formula  symmetry  case  functional  remark  result  experiment
trigonal InCuS2  No. 156  -  PBE  -  V/N 22.0 Å³ per atom  InCuS2 (I-42d): volume 21.04 Å³/atom (diffraction)
cubic Ag3Li  No. 225  -  PBEsol  doubtful: the cell and its end members may not have kept one structure  ΔH_mix from the Im-3m end members Li and Ag -132.6 meV/atom  -
(11-20)-oriented trigonal GaInP2 surface  No. 156  t_film = 8.0 Å  PBEsol  -  ionization potential 5.44 eV  -
monoclinic Cd4SSe3  No. 8  bismuth-for-selenium substitution (Bi_Se) (site 1 of 3), 1 of 12 replaced  PBEsol  doubtful: the moment doesn't fit the electron count, so bands are partly filled on this k-mesh  net spin magnetisation per cell 0.630 μ_B; maximum site-projected spin moment 0.131 μ_B  -
Mn2CoNi  P4/mmm  -  PBEsol  -  electronic density of states near the Fermi level (within about 0.2 eV) 0.861 states/eV per atom; ⟨vF⟩ 2.557 10⁵ m/s; spin polarization near the Fermi level 40.52 %; G_Hill 87.86 GPa; Young's modulus (Voigt–Reuss–Hill average) 227.4 GPa; c11 263.4 GPa  -
monoclinic Al2GaInSbAs3  No. 6  -  PBEsol  doubtful  G_Hill 31.14 GPa; Young's modulus (Voigt–Reuss–Hill average) 79.70 GPa; Hill-averaged Poisson ratio 0.280; Vickers hardness (empirical model) 4.702 GPa; polycrystalline P-wave velocity 4.638 km/s; transverse elastic wave velocity in the polycrystal 2.564 km/s  -
(001)-oriented tetragonal NbGe2 surface  No. 139  t_film = 8.5 Å  PBEsol  -  work function 4.18 eV  -
rock-salt TiN  No. 225  -  WC  doubtful: it includes the strain energy of another functional's geometry  formation enthalpy -2.15 eV per atom  formation enthalpy -338 kJ/mol (rock-salt (B1), 293 K)
tetragonal Sc2MgSe4  No. 141  bismuth-for-magnesium substitution (Bi_Mg), 1 of 4 replaced  PBEsol  -  energy of substitution 3.09 eV  -
MgCdZn2O4  P3m1  -  HSE06@PBE  -  calculated minimum direct band gap 2.032 eV  -
monoclinic GaB5Sb2As4  No. 8  -  PBE  -  harmonic mean of the directional hole effective masses 0.241 mₑ; GaB5As6–GaB5Sb6 mixing energy (Cm endmembers as reference) 42.69 meV/atom  -
Pb3S2Se  I4/mmm  neutral Se vacancy, 30-atom cell  PBE0@PBE  -  calculated E_gap (HOMO-LUMO) 1.113 eV  -
In7SnSb6As2  Cm  far pair  PET-OMat-S (machine-learned potential)  -  energy of the pair relative to the two isolated defects 0.170 eV  -
rhombohedral Hf2BiLiO6  No. 146  -  LDA  -  electron band mass 0.61 mₑ  -
cubic RbCs3Cl4  No. 229  -  MACE-MPA-0 (machine-learned potential)  -  V/N 35.9 Å³ per atom  -
orthorhombic SnSe  No. 62  atomically thin sheet, 1L  LDA  -  cleaving energy 0.43 J/m2  -
tetragonal BiMgYSb  No. 129  neutral vacancy on the yttrium sublattice (V_Y), vs. pure elements, 32 atoms/cell  PBE  -  ΔEf 1.22 eV  -
hexagonal ZrN  No. 194  neutral hydrogen interstitial (H_i), supercell size: 36 atoms  SCAN  -  electronic density of states near the Fermi level (within about 0.4 eV) 0.243 states/eV per atom  -
orthorhombic Ge2PBr  No. 31  atomically thin sheet, 1L  LDA  -  calculated bandgap energy 1.11 eV  -
Bi3SbTe6  Cm  sheet, 2 layers  HSE06@PBE  -  E_vac − E_CBM 4.24 eV  -
cubic B4P3N  No. 215  oxygen-for-phosphorus substitution (O_P), 1 of 12 replaced  PBE  -  energy of substitution -0.06 eV  -
hexagonal Ag3Ca3AsP2  No. 189  -  r2SCAN+rVV10  -  CaAgP–CaAgAs mixing energy (P-62m endmembers as reference) -0.695 meV/atom  -
cubic NaH  No. 225  -  B3LYP  -  calculated bandgap energy 5.52 eV  -
LiSc  C2/m  -  LDA  -  calculated bandgap energy 0.00 eV  -
tetragonal MoW2  No. 139  -  WC  -  calculated bandgap energy 0.00 eV  -
trigonal NbSiC2  No. 156  arsenic-for-carbon substitution (As_C) (next to 4 Si), 1 of 16 replaced  PBE  -  electronic density of states near the Fermi level (within about 0.4 eV) 0.311 states/eV per atom  -
monoclinic Sn2S3Se  No. 12  atomically thin sheet, thickness of 2 layers  PBE+D3(BJ)  -  E_vac − E_CBM 5.24 eV  -
ilmenite FeTiO3  No. 148  nickel-for-iron substitution (Ni_Fe), 1 of 8 replaced  PBEsol  doubtful  energy of substitution 0.70 eV  -
(0001)-oriented hexagonal ZnPd3 surface  No. 194  t_film = 4.5 Å  LDA  doubtful: it includes the strain energy of another functional's geometry  γ_surf 1.73 J/m2  -
(11-20)-oriented wurtzite ZnTe surface  -  t_film = 6.5 Å  LDA  -  ionization potential 5.72 eV  ZnTe (F-43m): ionisation energy 5.79 eV
paraelectric CsH2PO4  -  -  PBEsol  doubtful: it includes the strain energy of another functional's geometry  formation enthalpy -1.93 eV per atom  formation enthalpy -374 kcal/mol, or -2.027 eV/atom (298 K)
TaPtSe4  P-3m1  P substituting for Se (next to 3 Pt), 1 in 16  LDA  -  electronic density of states near the Fermi level (within about 0.4 eV) 0.444 states/eV per atom  -